| Formula | Symmetry | System | Theory | Result | expt. |
|---|---|---|---|---|---|
| AgCrTe2 | R3m | biaxial ε∥ = +3%, (0001) plane | SevenNet-l3i5 (machine-learned potential) | ΔE vs. the undeformed cell 10.18 meV per atom; average in-plane normal stress (+ tensile, − compressive) 2.064 GPa | - |
| NaCl-type scandium monosulphide | - | biaxial ε∥ = -1%, (001) plane | DFT (PBEsol) | calculated bandgap energy 0.00 eV | unstrained ScS (Fm-3m): band gap = 0 eV (a metal, no gap) |